Simulation summary

| Crystal | Space group | Case | Method | Remark | Result |
|---|---|---|---|---|---|
| BaScHf2N4 | R-3m, No. 166 | (0001) face | DFT-r2SCAN | - | work function 2.83 eV |
| SrTiN2 | P4/nmm, No. 129 | - | revTPSS | - | volume 14.5 Å³/atom |
| Y2BiO2 | Cmce, No. 64 | (311) face | DFT-r2SCAN | - | surface energy 0.92 J/m2 |
| Li2VO3(OH) | P21 | - | r²SCAN+rVV10 | - | net moment 0.00 μB/atom |
| NaBe4TaO7 | P63mc | - | DFT-r2SCAN | - | net moment 0.00 μB/atom |
| Sc4Ti9C11 | C2/m, No. 12 | - | DFT-r2SCAN | the magnetic order is undecided | net moment 0.07 μB/atom |
| Ba4La8Zn3FeO20 | P-42m, No. 111 | - | r²SCAN+U | - | density 6.68 g/cm³; energy above competing phases 7 meV/atom |
| Ba2O | P-3m1, No. 164 | (01-11) face | r²SCAN+rVV10 | - | work function 2.57 eV |
| ZnTa27WSi8N40 | R3m, No. 160 | - | DFT-r2SCAN | - | volume 10.8 Å³/atom |
| Cs12Ag5BiAuTa5Te20Se4 | F222 | (001) surface | DFT-r2SCAN | - | surface energy 0.06 J/m2 |
| Na3Ti8B18 | R-3m, No. 166 | - | r²SCAN+rVV10 | - | volume 10.0 Å³/atom |
| Cs2BaMgH6 | Fm-3m, No. 225 | - | an estimate of Ce³⁺'s light (r²SCAN+U ΔSCF and a learned potential's force constants, scaled to measurement) | - | estimated energy of Ce³⁺'s 5d-4f emission 2.19 eV |